First-principles data

Within PBEsol, Be-doped wurtzite ZnO with Be on 25% of cation sites ((0001) film, εxx = εyy = +3%, single SQS cell (Zn36Be12O48)) (remark: not checked against measurements) is found to have an a lattice parameter of 3.185 Å and a lattice constant c of 4.853 Å.
Within LDA, (Zn, Nb) co-doped layered hexagonal GaN with 8.33% Zn and 4.17% Nb on the cation sites, layers held flat (no applied stress, one SQS realization with cell contents Ga42Zn4Nb2N48) (remark: not checked against measurements) is found to have an a lattice parameter of 3.291 Å and a lattice constant c of 4.695 Å.
orthorhombic SnNiLa (space group Pnma, no. 62) (setting with b shortest and a longest) was studied in r²SCAN, where its unit-cell parameter a equals 7.855 Å, its length of lattice vector b equals 4.742 Å and its lattice parameter c equals 7.230 Å. As measured, SnNiLa (Pnma) has c = 7.552 Å (polycrystal, Debye-Scherrer X-ray diffraction, on the paper's own axes).
LaNiZn (space group P-62m) was studied in r²SCAN, where its unit-cell parameter a equals 7.245 Å and its lattice parameter c equals 3.908 Å. Experiment gives it a = 7.285, c = 3.938 Å (single crystal, single-crystal diffraction).
Within r²SCAN, wurtzite GaN with Zn on 33.3% of the cation sites and Nb on 16.7% of the cation sites (stress-free, one quasi-random Ga24Zn16Nb8N48 cell) (remark: not checked against measurements) is found to have an a lattice parameter of 3.267 Å and a lattice constant c of 5.221 Å.
Within LDA, wurtzite-structure ZnO containing 16.7 at.% lithium and 16.7 at.% aluminum relative to total cations (no applied stress, one SQS realization with cell contents Zn32Li8Al8O48) (remark: not checked against measurements) is found to have an a lattice parameter of 3.148 Å and a lattice constant c of 5.040 Å.
Within LDA, zinc blende AlN co-doped with 4.17% Mg and 4.17% Hf on the cation sites (no applied stress, one SQS realization with cell contents Al44Mg2Hf2N48) (remark: not checked against measurements) is found to have an a lattice parameter of 4.378 Å.
Within LDA, Pca2_1 ZrO2:Mo with 6.25% Mo and 3.12% charge-compensating vacancies, both on the cation sublattice (no applied stress, one SQS realization with cell contents Zr29Mo2O64) (remark: not checked against measurements) is found to have an a lattice parameter of 5.214 Å, a unit-cell dimension along the b axis of 4.992 Å and a lattice constant c of 5.014 Å.